Computed values

Task: estimate the r2SCAN+rVV10 result for AgCd5 (P-6m2) (remark: doubtful).
Answer: electronic DOS in a window of about ±0.2 eV centered on the Fermi energy 0.184 states/eV per atom

Q: What does DFT (r2SCAN) give for NbTaCa4N6 (C2)?
A: The calculated lowest direct bandgap is 1.980 eV.

Task: estimate the DFT (PBEsol) result for MgGe3S2Se2 (R-3m) (remark: doubtful).
Answer: effective mass of electrons 0.19 m₀

Q: What does DFT-LDA give for Al2RuZr (F-43m)?
A: The lowest zone-center optical phonon frequency (negative if imaginary) is 163.2 cm^-1.

Q: What does MGGAC give for CuIrSc2 (Fm-3m)?
A: The electronic DOS in a window of about ±0.2 eV centered on the Fermi energy is 0.528 states/eV per atom and the mean carrier speed at the Fermi energy is 5.064 10⁵ m/s.

Q: What does DFT (PBEsol) give for TaYN2 (P6_3/mmc)?
A: The electronic DOS in a window of about ±0.2 eV centered on the Fermi energy is 0.037 states/eV per atom, the G_Hill is 175.4 GPa, the aggregate Young's modulus Y (VRH) is 430.9 GPa, the elastic modulus C11 is 481.2 GPa, the elastic modulus C12 is 147.2 GPa and the elastic modulus C13 is 150.6 GPa.

Task: estimate the hybrid DFT (HSE06) result for Cu2ZnTiS2Se2 (Fmm2).
Answer: effective mass of electrons 1.13 m₀

Task: estimate the DFT (PBEsol) result for In2Au2MgBa (P-3m1).
Answer: lowest zone-center optical phonon frequency (negative if imaginary) 42.49 cm^-1

Task: estimate the DFT (PBEsol) result for Hf3RuN4 (Cmmm).
Answer: ΔHf -1.3 eV/atom

Task: estimate the AM05 result for Co4W3Nb2 (P-3m1).
Answer: calculated band gap Eg 0.0 eV

Task: estimate the DFT (PBEsol) result for HfBaSb2 (R-3m) (constrained to the BaHfAs2 lattice) (remark: without LO-TO splitting).
Answer: maximum zone-center phonon frequency (no LO-TO splitting) 195 cm^-1

Q: What does r2SCAN+SOC give for L12 Pd3Fe?
A: The net magnetization is 1.1 μB per atom.
As measured, it has a saturation moment per atom of 1.09 μB (Cu3Au type, 0 K, ordered state).

Q: What does PET-MAD-S 1.6 (machine-learned potential) give for Ca3Sr2La (P4/mmm)?
A: The V/N is 46 Å3/atom.

Task: estimate the r2SCAN+SOC result for TiNb2C2 (Immm).
Answer: electronic DOS in a window of about ±0.2 eV centered on the Fermi energy 0.444 states/eV per atom

Task: estimate the hybrid DFT (HSE06) result for RuPdCaGe2 (I-4m2).
Answer: bulk modulus K 111 GPa

Q: What does DFT (PBEsol) give for Al2AsP (R3m)?
A: The effective mass of electrons is 0.32 m₀.

Q: What does rev-vdW-DF2 give for Ge4SSe3 (R-3m)?
A: The V/N is 22 Å3/atom.

Task: estimate the hybrid DFT (HSE06) result for In2CsRbSe4 (P-6m2) (constrained to the RbCsSc2Se4 lattice).
Answer: calculated lowest direct bandgap 2.271 eV

Task: estimate the DFT (PBEsol) result for SnSrLi2Te2Se2 (Fmm2) (remark: without LO-TO splitting).
Answer: maximum zone-center phonon frequency (no LO-TO splitting) 322 cm^-1

Q: What does DFT (PBEsol) give for IrCa2H5 (I4mm) (remark: doubtful)?
A: The static relative permittivity is 14.

Task: estimate the DFT (PBEsol) result for Ru3WTa4 (I4/mmm) (remark: without LO-TO splitting).
Answer: maximum zone-center phonon frequency (no LO-TO splitting) 210 cm^-1

Q: What does DFT-LDA give for Ag2PtPd5 (P2/m)?
A: The electronic DOS in a window of about ±0.2 eV centered on the Fermi energy is 1.392 states/eV per atom.

Q: What does PET-OMAD-S+D3(BJ) (machine-learned potential) give for Cd5Se3Te2 (Imm2) (biaxial ε∥ = +1.6%, (010) plane)?
A: The lowest zone-center optical phonon frequency (negative if imaginary) is 26.53 cm^-1.

Task: estimate the DFT (PBEsol) result for HgTl2SiSe4 (I-42m).
Answer: lowest zone-center optical phonon frequency (negative if imaginary) 23.70 cm^-1

Task: estimate the DFT (PBEsol) result for PbCs2Cl6 (P-3m1).
Answer: calculated band gap Eg 1.3 eV

Task: estimate the DFT (PBEsol) result for SiC (Cm).
Answer: V/N 10 Å3/atom
In the lab, SiC (24-layer polytype, R3m) shows a volume of 10.37 Å³/atom (diffraction).

Q: What does r2SCAN+D3(BJ) give for GaAl2As3 (R3)?
A: The static relative permittivity is 11.

Q: What does MS2 give for AgPdYMg (F-43m)?
A: The electronic DOS in a window of about ±0.2 eV centered on the Fermi energy is 0.632 states/eV per atom and the mean carrier speed at the Fermi energy is 6.102 10⁵ m/s.

Q: What does r2SCAN+SOC give for W2N (P6_3/mmc) (biaxial ε∥ = +3%, (10-10) plane)?
A: The electronic DOS in a window of about ±0.2 eV centered on the Fermi energy is 0.521 states/eV per atom, the total energy per atom referenced to zero strain is 39.50 meV/atom and the mean in-plane stress (negative in compression) is 16.03 GPa.

Task: estimate the optB88-vdW result for 1T-SiTe2 (P-3m1) (uniaxial [11-20] strain of -2%).
Answer: lowest zone-center optical phonon frequency (negative if imaginary) 82.80 cm^-1

Task: estimate the EAM (force field) result for W5Ta (Cmmm).
Answer: bulk modulus K 288 GPa

Q: What does DFT (PBEsol) give for Ni2NbSi2 (I4/mmm)?
A: The lowest zone-center optical phonon frequency (negative if imaginary) is 161.6 cm^-1.